| compound | symmetry | system | experiment | method | remark | V/N [Å^3/atom] |
|---|---|---|---|---|---|---|
| EuPdCdIn | F-43m | - | - | MACE-MPA-0 (machine-learned potential) | - | 23.6 |
| Si2GeSn | Cm | -0.5% biaxial strain in the (001) plane | - | SevenNet-0 (machine-learned potential) | - | 24.5 |
| BaPbFe4O8 | Imm2 | - | - | PBE+U | - | 15.7 |
| Sc2NAs | P3m1 | - | - | GGA-PBEsol | - | 19.7 |
| 1T-SnSSe | - | - | - | PET-OMat-S+D3(BJ) (machine-learned potential) | - | 24.2 |
| CsCl-type TiCu | - | started as P4/mmm | TiCu (P4/mmm): volume = 14.08 Å³/atom (diffraction) | GGA-PBE | - | 14.5 |
| Sr3CdFe2O6 | C2/m | -1.6% biaxial strain in the (100) plane | - | PET-OMat-S (machine-learned potential) | - | 14.6 |
| WMoS3Se | P3m1 | at 3 GPa | - | MACE-MPA-0+D3(BJ) (machine-learned potential) | - | 17.6 |
| In3Ga2As5 | R3m | +0.8% biaxial strain in the (11-20) plane | - | GGA-PBEsol | - | 26.3 |
| Ba2HgB2O6 | R-3m | - | - | GGA-PBEsol | - | 13.9 |
| NiAs-type MnSe | - | -2% biaxial strain in the (0001) plane | unstrained MnSe (P63mc): volume = 24.70 Å³/atom (diffraction) | PET-OMat-S (machine-learned potential) | - | 18.3 |
| W2MoVS8 | Pmm2 | -0.75% biaxial strain in the (010) plane | - | GFN1-xTB (tight binding) | - | 16.5 |
| Hg5S3Se2 | R3m | - | - | Stillinger-Weber (force field) | - | 26.3 |
| PdTe2 | Pa-3 | - | PdTe2 (P-3m1): volume = 23.90 Å³/atom (113 K, diffraction) | PET-MAD-S 1.6 (machine-learned potential) | - | 25.3 |
| BaPbTi2O6 | Pmm2 | -3% biaxial strain in the (100) plane | - | AM05 | doubtful: it relaxed to a cell whose proportions differ from the given one's by over 8% | 12.4 |
| hexagonal diamond Sn | P6_3/mmc | - | Sn (I41/amd): volume = 27.05 Å³/atom (diffraction) | PBE+D3(BJ) | - | 35.3 |
| Ga2AlAs3 | Imm2 | +1.6% biaxial strain in the (001) plane | - | CHGNet 0.3.0 (machine-learned potential) | - | 23.7 |
| Ag3Cu4Al3 | P3m1 | +1.5% biaxial strain in the (0001) plane | - | r²SCAN | - | 14.7 |
| GeSiO4 | C2221 | +1% biaxial strain in the (001) plane | - | MACE-MPA-0 (machine-learned potential) | - | 16.0 |
| LiAg7 | Fm-3m | +0.8% uniaxial strain along [110] | - | LDA | - | 15.8 |
| In2Al2PAs3 | R3m | - | - | PET-OMat-S (machine-learned potential) | - | 25.7 |
| Co3Ni2Si10 | R-3m | - | - | LDA | - | 12.4 |
| Hg2AsBr | P3m1 | - | - | PET-OMAD-S (machine-learned potential) | - | 26.8 |
| In2Ga2As3Sb | R3m | +1.5% uniaxial strain along [0001] | - | r²SCAN | - | 27.4 |